formula	space group	case	method	remark	mean atomic volume [Å³ per atom]	experiment
huntite-type LaFe3B4O12	-	+0.75% biaxial strain in the (0001) plane	PET-OMat-S (machine-learned potential)	not the ground state	11	unstrained LaFe3B4O12 (R32): volume = 10.09 Å³/atom (diffraction)
rhombohedral lithium zirconium tungsten oxide Li2ZrWO6	R3, no. 146	-	PBEsol	-	11	-
rhombohedral cobalt iron vanadium oxide Co3Fe2VO8	R-3m, no. 166	-	PBE+U	-	11	-
trigonal PbSi5C6	P31m, no. 157	-	GFN1-xTB (tight binding)	-	12	-
CaF2-type platinum dialuminide	-	-	MEAM (force field)	-	18	volume = 17.20 Å³/atom (diffraction)
rhombohedral Ga2NP	R3m, no. 160	-	PBE	-	16	-
Nb2CAs MAX phase	P63/mmc, no. 194	+0.75% biaxial strain in the (0001) plane	r2SCAN	-	14	-
monoclinic gold indium chloride AuInCl4	C2/m, no. 12	-	PBE+D3(BJ)	-	26	-
hexagonal ordered GaSe0.5S0.5	P-6m2, no. 187	-	PET-OMat-S+D3(BJ) (machine-learned potential)	-	23	-
hexagonal AlBNAs	P-6m2, no. 187	-	PET-OMat-S+D3(BJ) (machine-learned potential)	-	15	-
hexagonal indium gallium aluminum sulfide In2GaAlS6	P-6m2, no. 187	at 0.5 GPa	PBEsol	-	21	-
rhombohedral silver tantalum niobium oxide Ag2TaNbO6	R-3, no. 148	-	SevenNet-l3i5 (machine-learned potential)	-	13	-
FeSeS	Pmn21	+2.4% biaxial strain in the (100) plane	PBE	-	16	-
tetragonal Cu2ZnGeTe4	I-42m, no. 121	+2.4% biaxial strain in the (001) plane	PBE+D3(BJ)	-	28	-
trigonal In3GaSe3S	P3m1, no. 156	-2% biaxial strain in the (0001) plane	rVV10	-	28	-
wurtzite indium(III) nitride	-	+2% biaxial strain in the (0001) plane	PBE	-	16	unstrained InN (P63mc): volume = 15.39 Å³/atom (diffraction)